1. Cd2Mg3ZnS6 (P1): r2SCAN atomic volume 23.0 Å3/atom
2. NbAs (I41md): PBEsol atomic volume 17.1 Å3/atom [experiment: volume = 17.39 Å³/atom (diffraction)]